DFT results

With r2SCANh, we obtain for KTi3Cl6 (space group P-31m) a calculated band gap of 0.66 eV.
With HSE06 hybrid DFT, we obtain for Na2BaZnAs2 (space group Pmc21) a calculated band gap of 0.41 eV.
With DD-r2SCANH with spin-orbit coupling, we obtain for Cs2CaBr4 (space group I4/mmm) a calculated band gap of 7.33 eV.
With DFT (PBEsol), we obtain for LiCrS2 (space group P-3m1) a calculated band gap of 1.04 eV.
With r2SCAN+rVV10, we obtain for BaGa2GeS6 (space group P1) a calculated band gap of 3.08 eV. Experimentally, BaGa2GeS6 (alloy, R3) has a band gap of 3.23 eV.
With HSE06 hybrid DFT, we obtain for AgAlS2 (space group P3m1) a calculated band gap of 2.89 eV. In experiments on AgAlS2 (chalcopyrite, I-42d), the band gap is 3.13 eV.
Calculations on K6PBr3 (space group R-3) with HSE06 hybrid DFT yield a calculated band gap of 0.86 eV.
Calculations on BeP2O6 (space group P43212) with r2SCAN meta-GGA yield a calculated band gap of 6.73 eV.
Calculations on Li2Al2SeS3 (space group Pc) (start: r²SCAN) with GW (G₀W₀@r2SCAN) yield a calculated band gap of 5.93 eV.
With HSE06 hybrid DFT, we obtain for Ba2ThO4 (space group I4/mmm) a calculated band gap of 4.47 eV.
Calculations on calcite CaCO3 (space group R-3c) with DFT (PBE) yield a calculated band gap of 5.06 eV.
With r2SCAN0, we obtain for high-pressure clinoenstatite (MgSiO3) (space group C2/c) a calculated band gap of 8.06 eV. When MgSiO3 (enstatite, Pbca) is measured, the band gap is 8.8 eV (300 K, normal-incidence specular reflectance).
Calculations on Th3PN3 (space group P63mc) with DFT (PBE) yield a calculated band gap of 1.01 eV.
Calculations on M'-LuTaO4 (space group P2/c) with HSE06 hybrid DFT yield a calculated band gap of 5.74 eV.
With r2SCAN+rVV10, we obtain for Ra2BiO3I (space group P21) a calculated band gap of 3.96 eV.
With DFT (PBE), we obtain for Cd2As3I (space group C2/c) a calculated band gap of 0.72 eV.
Calculations on Mg3SnTaN5 (space group C2/m) with HSE06 hybrid DFT yield a calculated band gap of 2.50 eV.
Calculations on B1 CdS with an optimally tuned hybrid with spin-orbit coupling yield a calculated band gap of 1.39 eV. Experiment gives CdS (P63mc) a band gap of 2.45 eV (298 K).
With r2SCAN+rVV10, we obtain for defect chalcopyrite HgIn2Te4 (space group I-4) a calculated band gap of 0.96 eV. When it is measured, the band gap is 0.86 eV (defect chalcopyrite (uncertain), 298 K).
With an optimally tuned hybrid with spin-orbit coupling, we obtain for Cs2AgBiI6 (space group P-3m1) a calculated band gap of 2.94 eV.
With r2SCAN meta-GGA, we obtain for Sc5Ga3 (space group Cmcm) a calculated band gap of 0.00 eV.
With r2SCAN meta-GGA, we obtain for Ti2CBi2 (space group P63/mmc) a calculated band gap of 0.00 eV.
Calculations on Na5CuO2Se (space group P4/mmm) with r2SCAN+rVV10 yield a calculated band gap of 1.91 eV.
Calculations on CuPS3 (space group C2221) with HSE06 with spin-orbit coupling yield a calculated band gap of 2.49 eV. Measurements on CuPS3 (P42/mnm) find a band gap of 2.2 eV (298 K, UV-vis diffuse reflectance).
Calculations on Ba3SbBr3 (space group Pm-3m) with r2SCAN+rVV10 yield a calculated band gap of 1.17 eV.
Calculations on PaOF3 (space group Cmcm) with HSE06 hybrid DFT yield a calculated band gap of 5.21 eV.
Calculations on K2PdBr6 (space group Fm-3m) with HSE06 hybrid DFT yield a calculated band gap of 1.19 eV.
Calculations on AgSnF6 (space group P-1) with r2SCAN meta-GGA yield a calculated band gap of 0.99 eV.
With HSE06 hybrid DFT, we obtain for NaYBeF6 (space group P-6) a calculated band gap of 9.11 eV.
Calculations on ZrCdAl2 (space group P4/mmm) with r2SCAN meta-GGA yield a calculated band gap of 0.00 eV.
Calculations on In4Hf3O12 (space group R3) with DFT (PBE) yield a calculated band gap of 2.46 eV.
With r2SCAN meta-GGA, we obtain for NaLiCo2N2 (space group P-4m2) a calculated band gap of 0.00 eV.